Computed values

The neutral Al self-interstitial (Al_i) in Al3As2Sb in No. 156 (24-atom simulation cell) was studied in DFT (r2SCAN), where its calculated largest spacing between adjacent energy levels near the Fermi level equals 0.372 eV and its calculated energy of the lowest unoccupied state relative to the highest occupied state equals 0.000 eV.
AlBAs2 in I212121 was studied in HSEsol, where its calculated largest spacing between adjacent energy levels near the Fermi level equals 1.512 eV and its calculated energy of the lowest unoccupied state relative to the highest occupied state equals 1.512 eV.
Within HSE06@PBE, InAlAs2 in No. 1 is found to have a calculated largest spacing between adjacent energy levels near the Fermi level of 1.317 eV and a calculated energy of the lowest unoccupied state relative to the highest occupied state of 1.317 eV.
Within hybrid DFT (HSE06), Al7As4Sb3 in No. 160 is found to have a calculated largest spacing between adjacent energy levels near the Fermi level of 1.223 eV and a calculated energy of the lowest unoccupied state relative to the highest occupied state of 1.223 eV. Experiment gives Al7As4Sb3 (alloy, F-43m) a band gap of 1.64 eV (film, photocurrent spectrum).
Within r2SCAN+rVV10, Mg2CdZnO4 in P4/mmm is found to have a calculated largest spacing between adjacent energy levels near the Fermi level of 0.875 eV and a calculated energy of the lowest unoccupied state relative to the highest occupied state of 0.875 eV.
Within r2SCANh, a neutral Sb antisite on the As site (Sb_As) (site 1 of 2) in Ga5P2As2Sb in No. 8 (30-atom simulation cell) is found to have a calculated largest spacing between adjacent energy levels near the Fermi level of 0.513 eV and a calculated energy of the lowest unoccupied state relative to the highest occupied state of 0.513 eV.
MgZn2O3 in No. 156 was studied in DFT (PBEsol), where its calculated largest spacing between adjacent energy levels near the Fermi level equals 1.204 eV and its calculated energy of the lowest unoccupied state relative to the highest occupied state equals 1.204 eV. Experiment gives MgZn2O3 (alloy, P63mc) a band gap of 3.99 eV (film, optical transmission).
Within hybrid DFT (HSE06), the neutral S vacancy (V_S) in Cd2SSe in No. 156 (36-atom simulation cell) is found to have a calculated largest spacing between adjacent energy levels near the Fermi level of 2.391 eV and a calculated energy of the lowest unoccupied state relative to the highest occupied state of 2.391 eV.
The neutral Zn vacancy (V_Zn) (site 2 of 2) in Cd3Zn2S5 in No. 8 (30-atom simulation cell) was studied in DFT (PBE) (remark: doubtful: the moment doesn't fit the electron count, so bands are partly filled on this k-mesh), where its calculated largest spacing between adjacent energy levels near the Fermi level equals 1.360 eV and its calculated energy of the lowest unoccupied state relative to the highest occupied state equals 0.000 eV.
Within DFT (PBEsol), Sb substituting for Si in TiSiC2 in R3m (under -1% of biaxial strain in the (0001) plane (on the ordered crystal's own axes), 1 in 16) is found to have a calculated largest spacing between adjacent energy levels near the Fermi level of 1.176 eV and a calculated energy of the lowest unoccupied state relative to the highest occupied state of 0.000 eV.
Within DFT (PBEsol), BaInBO3F2 in No. 190 is found to have a calculated largest spacing between adjacent energy levels near the Fermi level of 3.740 eV and a calculated energy of the lowest unoccupied state relative to the highest occupied state of 3.740 eV.
rhombohedral BaTiO3 in No. 160 (at a (0001) biaxial strain of -1.6%) was studied in DFT (PBEsol), where its calculated largest spacing between adjacent energy levels near the Fermi level equals 2.417 eV and its calculated energy of the lowest unoccupied state relative to the highest occupied state equals 2.417 eV. As measured, unstrained BaTiO3 (tetragonal, P4mm) has a band gap of 3.3 eV.
Within HSE06@PBE, a neutral Cd antisite on the Ca site (Cd_Ca) in CaCdO2 in No. 123 (32-atom simulation cell) is found to have a calculated largest spacing between adjacent energy levels near the Fermi level of 1.696 eV and a calculated energy of the lowest unoccupied state relative to the highest occupied state of 1.696 eV. Experiment gives undoped Cd0.5Ca0.5O (alloy, Fm-3m) an optical gap of 2.83 eV.
Within vdW-DF, InGaAl2O6 in No. 164 is found to have a calculated largest spacing between adjacent energy levels near the Fermi level of 2.875 eV and a calculated energy of the lowest unoccupied state relative to the highest occupied state of 2.875 eV.
HfZrGe2O8 in No. 89 was studied in DFT (PBE), where its calculated largest spacing between adjacent energy levels near the Fermi level equals 3.766 eV and its calculated energy of the lowest unoccupied state relative to the highest occupied state equals 3.766 eV.
Within DFT (PBEsol), Sn substituting for Al in MgScAlO4 in R3m (under +0.5% of biaxial strain in the (0001) plane (on the ordered crystal's own axes), 1 in 4) is found to have a calculated largest spacing between adjacent energy levels near the Fermi level of 2.475 eV and a calculated energy of the lowest unoccupied state relative to the highest occupied state of 0.000 eV.